Crystal & Space group & Case & Theory & Bulk resistivity at room temperature [micro-ohm cm] & lab value \\
\hline
Ba2PtZn & Amm2 & on the lattice of Sr2PtZn & PBEsol & 53.4 & - \\
InY$_{3}$Mg$_{2}$ & P-3m1, No. 164 & - & r²SCAN & 45.3 & - \\
ZnYMgCa & P4mm, No. 99 & - & r²SCAN & 41.4 & - \\
HfPt2Ni & P4/mmm & - & r²SCAN & 9.4 & - \\
RuHfSc$_{4}$ & P4/mmm, No. 123 & - & r²SCAN & 92.2 & - \\
CoPdO$_{2}$ delafossite & - & - & PBEsol & 4.4 & resistivity 3.65 μΩ cm (in the basal plane, 300 K, four top contacts) \\
RhPdSc$_{2}$ & P4/mmm, No. 123 & - & r²SCAN & 8.6 & - \\
AlMg$_{2}$Y$_{3}$ & P4/mmm, No. 123 & keeping the Y$_{3}$Ag$_{2}$Al lattice & PBEsol & 92.6 & - \\
GaAg3 & P-6m2 & on the lattice of AuAg3 & PBEsol & 5.8 & - \\
Hf3TiCN3 & Immm & - & PBEsol & 15.6 & - \\
MoVSi & Ima2, No. 46 & keeping the TiMoSi lattice & PBEsol & 68.3 & - \\
ZrTaSi & P4/nmm & - & PBEsol & 15.7 & - \\
hexagonal titanium diboride & - & - & PBEsol & 6.4 & resistivity 6.6 μΩ cm (single crystal, 298 K) \\
LaYGaSn & Amm2 & on the lattice of LaYGaAl & r²SCAN & 66.8 & - \\
VMo$_{3}$ & Cmcm, No. 63 & - & PBEsol & 5.3 & - \\
Al$_{2}$Mo & Pmmn, No. 59 & - & PBEsol & 12.2 & Al2Mo (phase not stated): resistivity 241 μΩ cm (293 K) \\
SnInAg & P4$_{2}$/mmc, No. 131 & - & PBEsol & 11.9 & - \\
InAu$_{5}$Sb & P4/mmm, No. 123 & - & PBEsol & 18.4 & - \\
AlZn$_{2}$Ag & Pmmn, No. 59 & - & r²SCAN & 8.6 & - \\
ScCo2ZnGe2 & P-3m1 & - & PBEsol & 20.4 & - \\
CdPt & P4/nmm, No. 129 & - & PBEsol & 8.0 & - \\
Sc6Al2CO & Fm-3m & - & r²SCAN & 25.2 & - \\
LaMgAg & I4/mmm & - & r²SCAN & 76.2 & - \\
Al$_{7}$AgY$_{2}$ & P-4m2, No. 115 & - & r²SCAN & 44.5 & - \\